Crystal  Symmetry  System  expt.  Functional  Volume per atom [A^3/atom]
AsGaIn3P3  Pm  -2.25% biaxial strain in the (001) plane  -  LDA  23
Cl2Pb  Fm-3m  -  Cl2Pb (Pnma): volume = 25.91 Å³/atom (diffraction)  GGA-PBEsol  28
TaW3  P4/nmm  -  -  r2SCAN+rVV10+SOC  16
CGe5  P21  +1.5% uniaxial strain along [010]  -  PET-MAD-S 1.6 (machine-learned potential)  17
La2ZrInO  P4/mmm  -  -  r²SCAN  24
Ba4MgSe5  R-3m  -  -  GGA-PBEsol  32
Ga2SbTe4  I4/m  -  -  GAM  38
In3Sc4Te4Y  I4mm  -  -  TM  27
Ge3IrLa  I4mm  -  -  optB88-vdW  21
Ba2SrTe3  P-3m1  -  -  rev-vdW-DF2  41
SiGe  P-6m2  at 1.5 GPa  -  LDA  21
Ti2VMoN2  Imm2  -2% uniaxial strain along [001]  -  r2SCAN+rVV10  12
CuHfP  P-6m2  -  -  HSE  15
ordered NaBr0.75I0.25  I-42m  -  -  r²SCAN  37
BiCsF6Zn  P312  -  -  r2SCAN+D4  21
YCoGa5  P4/mmm  -  -  MS2  17
CsSnF2Br  Cm  -0.75% uniaxial strain along [010]  -  GGA-PBEsol  30
PdTiZn2  Pmmn  -  -  r²SCAN  14
ZnCdS2  P-4m2  -  -  PET-OMAD-S (machine-learned potential)  22
AsGa  P63/mmc  -  AsGa (F-43m): volume = 22.59 Å³/atom (diffraction)  r²SCAN  19
AlCu3  P4/mmm  -  -  LDA  12
AgInTe2  I-42d  at 2 GPa  AgInTe2 (I-42d) at ambient pressure: volume = 33.02 Å³/atom (diffraction)  HSE  33
Cu3O3SSr  Pm  -  -  GGA-PBEsol  16
In2O3S3Si2  P1  +2% uniaxial strain along [001]  -  GGA-PBEsol  17